Calculated properties

BEEF-vdW run on F2MnS6 (C2/m, no. 12), spins alternating (110) planes finished: net spin moment = 0.00 μB per atom
PBEsol run on HfO6SrTi2 (P-6m2, no. 187), on the lattice of SrAl2HfO6 finished: net spin moment = 0.18 μB per atom
MACE-MPA-0 (machine-learned potential) run on InSbSeTe2 (R3m, no. 160) (remark: doubtful: it includes the strain energy of another functional's geometry) finished: formation enthalpy = -0.27 eV atom⁻¹
r2SCAN run on Ge5SrTe6 (C2/m, no. 12) (remark: doubtful) finished: m_e* = 0.12 m_0
r2SCAN run on AlB4N5 (Imm2, no. 44) finished: cell volume per atom = 6.7 A^3/atom
AM05 run on GaHfIr2 (Fm-3m, no. 225) finished: cell volume per atom = 15.4 A^3/atom
HSE06+D3 run on F3P (Ama2, no. 40) finished: calculated electronic band gap = 7.29 eV
r2SCAN run on AsCl6Cs (R-3m, no. 166) finished: m_e* = 0.75 m_0
LAK run on Ge5SSe3Te (I4mm, no. 107) finished: m_h* (harmonic average over directions) = 0.089 m_0
r2SCAN run on RhNiCu2Al4 (Imma) finished: density = 6.478 g/cm3, average distance from each atom to its closest neighbor = 2.519 Å, unit-cell edge length a = 5.851 Å, lattice parameter b = 5.901 Å, lattice constant c = 11.78 Å
PET-OMat-S (machine-learned potential) run on HgZn5 (P-62m, no. 189) finished: formation enthalpy = 0.07 eV atom⁻¹
MACE-MPA-0 (machine-learned potential) run on GeNi2 (P-62m, no. 189) finished: cell volume per atom = 11.9 A^3/atom
PBEsol run on Co3Mn2Si (Cmmm, no. 65), +3% biaxial strain in the (001) plane, other dimensions held finished: average distance from each atom to its closest neighbor = 2.433 Å, shortest Mn–X distance (X in the first shell) = 2.455 Å, maximum first-shell bond length around manganese = 2.882 Å
PET-MAD-S 1.6+D3(BJ) (machine-learned potential) run on C10F4N4S4 (P21/c, no. 14) (remark: without LO-TO splitting) finished: highest phonon wavenumber at q = 0 (without LO–TO splitting) = 1582 cm⁻¹
PET-OMat-S (machine-learned potential) run on MoSi2V2 (P4/mbm, no. 127) finished: formation enthalpy = -0.44 eV atom⁻¹
MACE-MPA-0 (machine-learned potential) run on GeO4Zr (Cm, no. 8) (remark: without LO-TO splitting) finished: highest phonon wavenumber at q = 0 (without LO–TO splitting) = 901 cm⁻¹ [expt.: GeO4Zr (I41/a): highest zone-centre phonon 802 cm⁻¹ (powder, Raman spectroscopy)]
WC run on HfMo2 (Fd-3m, no. 227) finished: mean density of states in a window of roughly ±0.2 eV centred on E_F = 0.518 states/eV per atom
HSE06+D3 run on C4H5N3O5 (P-1), -1.5% biaxial strain in the (001) plane finished: maximum first-shell bond length around oxygen = 1.228 Å
PBEsol run on CdCsErTe3 (Cmcm, no. 63), -0.75% uniaxial strain along [001] finished: unit-cell edge length a = 4.403 Å, lattice parameter b = 17.01 Å, lattice constant c = 11.49 Å, density = 6.139 g/cm3, average distance from each atom to its closest neighbor = 3.010 Å, shortest Cd–X distance (X in the first shell) = 2.773 Å [expt.: CdCsErTe3 (Cmcm): a = 4.463, b = 16.812, c = 11.706 Å (293 K, diffraction, on the paper's own axes); unstrained CdCsErTe3 (orthorhombic, Cmcm): density 6.016 g/cm³ (calculated from X-ray cell)]
r2SCAN run on AlFeGa (P42/mmc, no. 131) (remark: not the ground state) finished: stiffness matrix element C13 = 48.48 GPa, stiffness matrix element C33 = 350.7 GPa, stiffness matrix element C44 = 55.64 GPa, maximum atom-resolved spin moment = 1.747 μ_B, Poisson's ratio (Hill) = 0.248, longitudinal acoustic velocity (polycrystalline average) = 6.172 km s⁻¹
HSE06 run on PuRh2 (Fd-3m, no. 227) finished: calculated electronic band gap = 0.00 eV [expt.: band gap 0 eV (MgCu2 type, a metal, no gap)]
PBEsol run on AsCuSr (I41md, no. 109), on the lattice of BaCuAs finished: calculated electronic band gap = 0.00 eV
HSE12s run on beta-SSn finished: calculated electronic band gap = 0.62 eV [expt.: SSn (orthorhombic, Pnma): band gap 1.09 eV (300 K)]
r2SCAN run on C4MoW2Zr (P2/m, no. 10) finished: density = 11.46 g/cm3, average distance from each atom to its closest neighbor = 2.190 Å, unit-cell edge length a = 5.419 Å, lattice parameter b = 3.138 Å, lattice constant c = 5.448 Å, cell angle beta (conventional cell) = 109.5 degrees